Simulation summary

A sheet of As2Sb2SeS3Te2 was studied in DFT (PBEsol) (remark: doubtful), where its E_vac − E_VBM equals 5.92 eV.
Within DFT-LDA, ordered In0.6Ga0.4P0.6As0.4 (#44) (+1.5% biaxial strain in the (010) plane) (remark: doubtful: the gap is so narrow that the bands may be inverted) is found to have a conduction-band effective mass of 0.03 mₑ.
ordered Ga2S1.5Te1.5 (#12) (at 3 GPa) was studied in DFT-LDA, where its density of states within about 0.2 eV of the Fermi energy equals 0.252 states/eV per atom.
Within DFT (PBE), LiBaGaF6 (#163) (-0.5% uniaxial strain along [0001]) is found to have a cell parameter a of 5.335 Å, a c of 11.12 Å, a density of 3.972 g/cc, a mean distance to the closest neighbouring atom of 2.026 Å, a shortest bond length from Ga to its first coordination sphere of 1.932 Å and a longest Ga bond length in the first coordination shell of 1.932 Å.
tetragonal CuMnAs (+3% biaxial strain in the (001) plane) was studied in DFT (PBE) (remark: doubtful), where its density of states within about 0.2 eV of the Fermi energy equals 0.271 states/eV per atom.
Within SevenNet-0 (machine-learned potential), CdMnTe2 (#156) (remark: not the ground state) is found to have a volume per atom of 34.2 Å^3/atom.
Heusler LuAu2In was studied in PET-OMat-S (machine-learned potential), where its volume per atom equals 20.5 Å^3/atom. Experiment gives it a volume of 19.84 Å³/atom (diffraction).
ordered Na0.5Li0.5IrO2 (#10) (+2.4% biaxial strain in the (010) plane) was studied in SevenNet-0 (machine-learned potential), where its volume per atom equals 11.2 Å^3/atom.
wurtzite-derived zinc silicon nitride (+0.8% biaxial strain in the (010) plane) was studied in HSE06@PBE, where its computed VBM–CBM gap equals 4.80 eV.
Within HSE06@PBE, SrAl2ZrO6 (R32) (at 16 GPa) is found to have a computed VBM–CBM gap of 5.67 eV.
A 2D form of GeSSe (-1.6% biaxial strain in its plane) was studied in DFT (r2SCAN), where its strain energy equals 7.245 meV atom⁻¹ and its average in-plane stress (tensile positive) equals -2.039 N/m.
Within PBEsol0, Mg2TiGeO6 (#146) is found to have a computed VBM–CBM gap of 5.67 eV.